Calculated properties

Boltzmann equation in r2SCAN run on ZnAl2O4 spinel in Fd-3m finished: relative coherence contribution to the lattice thermal conductivity at 300 K (BTE, r2SCAN) = 3.00 %, lattice thermal conductivity anisotropy ratio κ_max/κ_min at 300 K (BTE, r2SCAN) = 1.00, lattice thermal conductivity along the least conductive direction at 300 K (BTE, r2SCAN) = 29.18 W/mK, r2SCAN Boltzmann-equation mean phonon linewidth relative to frequency at 300 K = 0.80 %, r2SCAN direction-averaged lattice thermal conductivity κL at 300 K = 29.2 W/mK; vs lab value: thermal conductivity = 27.3 W/(m K) (ceramic, 97.0% dense, xenon flash)
r²SCAN run on tetragonal Ni₄Zn₃Ge in I4/mmm finished: net spin moment = 0.00 μ_B/atom
r²SCAN run on cubic CuRh₂Te₄ in Fd3̄m finished: shear modulus μ = 25 GPa, E-modulus = 69 GPa
r²SCAN run on ScAlO3 in R-3 finished: bulk elastic modulus = 217 GPa; vs lab value: ScAlO3 (Pnma): bulk modulus = 218 GPa (isothermal equation of state from diffraction to 5.2 GPa)
linear response in PBEsol run on tetragonal Ta₄N₅ in I4/m finished: dimensionless e-ph coupling constant = 0.689
r2SCAN+U run on Cu2NiTeO6 in Ibca finished: theoretical density = 6.24 g/cm3, signed distance to the hull of all other phases (positive above) = 12 meV atom⁻¹
r²SCAN run on cubic TiV₃N₄ in Pm3̄m finished: largest site-resolved magnetic moment = 1.34 μB, magnetization = 0.00 T, spin polarization ratio at the Fermi energy (absolute value) = 0.00 %, energy advantage of parallel spin alignment over the best alternative arrangement = -181 meV per magnetic atom
r²SCAN run on monoclinic Mg₂PtSi₂ in C2/m finished: calculated energy gap = 0.00 eV
r²SCAN run on triclinic Ag₂CdZn₃Ga₂S₈ in P1, (010) surface plane finished: γ_surf = 0.43 J/m^2
r2SCAN+U run on bixbyite-type Fe₂O₃ finished: largest site-resolved magnetic moment = 3.97 μB, magnetization = 0.00 T, energy advantage of parallel spin alignment over the best alternative arrangement = -126 meV per magnetic atom; vs lab value: ordered moment = 3.65 μB (for Fe, 10 K, neutron powder diffraction); Fe2O3 (maghemite (γ)): saturation magnetisation = 0.511 T (297 K)
r²SCAN run on monoclinic SrAg₂In₃ in C2/m finished: lowest principal value of ρe-ph at 300 K from the r2SCAN functional = 17.51 μΩ-cm
r2SCAN+rVV10 run on alpha-PdBi2 in C2/m finished: bulk elastic modulus = 66 GPa
r2SCAN+rVV10 run on monoclinic AgCl₂ in C2/m finished: enthalpy of formation = -0.57 eV/atom
r²SCAN run on orthorhombic Sc₂Co₂Al in Immm, (011) surface plane finished: electron work function = 3.38 eV
HSE06 run on AgCuAl2Te4 in I-4 finished: calculated minimum direct band gap = 2.07 eV, calculated Eg (with SOC) = 1.86 eV
Slack's formula on r2SCAN's elastic constants run on LiMgBN2 in I-4m2 finished: Slack-model lattice thermal conductivity κL at 300 K = 3.04 W/mK
r2SCAN+rVV10 run on cubic K₄GeSe₄ in P4̄3n finished: net spin moment = 0.00 μ_B/atom
r2SCAN+rVV10 run on Mg4CdSe5 in Cmc21 finished: bulk elastic modulus = 51 GPa
r2SCAN with independent particles and HSE06's gap, at long wavelengths run on Li2BaGeTe4 in I-42m finished: independent-particle birefringence Δn in the long-wavelength limit = 0.058, index of refraction n(λ → ∞) at the independent-particle level = 2.57
HSE06 run on MoTe4Br in P-1 finished: calculated minimum direct band gap = 1.38 eV
G0W0 from r2SCAN run on tetragonal AgZn₂BO₄ in I4̄2m finished: Nv*K* (electrons, G_0W_0) = 1, G0W0 electron effective mass along the lightest direction = 0.29 mₑ, me* (G0W0, heaviest direction) = 0.31 mₑ, assured n-type complexity factor calculated with G0W0 = 1, assured conduction-band density of states effective mass in the G0W0 approximation = 0.29 mₑ
r²SCAN run on monoclinic Na₂MnSiO₄ in Pc finished: shear modulus μ = 29 GPa, E-modulus = 78 GPa
r²SCAN run on hexagonal Ta₆Ga₅ in P6₃/mmc, (112̄2) surface plane finished: γ_surf = 2.26 J/m^2
HSE06 run on Ag2TeI4 in I4/m finished: calculated energy gap = 2.31 eV
r²SCAN run on orthorhombic Na₂Sr₃Pd in Cmmm finished: theoretical density = 2.73 g/cm3, signed distance to the hull of all other phases (positive above) = 17 meV atom⁻¹, atomization energy per atom = 2.16 eV/atom, N(EF) = 0.53 per eV per atom
r2SCAN+rVV10 run on cubic FeTiTe in F4̄3m finished: theoretical density = 7.77 g/cm3, signed distance to the hull of all other phases (positive above) = 129 meV atom⁻¹, atomization energy per atom = 4.55 eV/atom
r²SCAN run on rhombohedral Pt₂CuSi₄ in R3̄m finished: enthalpy of formation = -0.33 eV/atom
r²SCAN run on orthorhombic CrFe₁₄Si in Cmmm finished: bulk elastic modulus = 162 GPa
r2SCAN0 run on cubic TlBH₄ in F4̄3m finished: calculated energy gap = 5.78 eV
r2SCAN+rVV10 run on K5AuI4 in I4/mmm finished: enthalpy of formation = -1.38 eV/atom
r²SCAN run on orthorhombic ZnAlON in Pmc2₁ finished: enthalpy of formation = -1.70 eV/atom
the bands' velocities (r2SCAN, with PBEsol's spin-orbit correction) run on LuGa3 in Pm-3m finished: unscreened plasma frequency (r2SCAN, spin-orbit corrected where applicable) = 7.46 eV